Computed values

TiSiC₂ (P3m1, No. 156), (0001) biaxial strain, ε = +1.5%
functional: MACE-MPA-0+D3(BJ) (machine-learned potential)
mean atomic volume: 12 Å^3/atom

ilmenite-type SnMnO₃
functional: DFT-PBE
mean atomic volume: 12 Å^3/atom
measured: volume 12.02 Å³/atom (diffraction)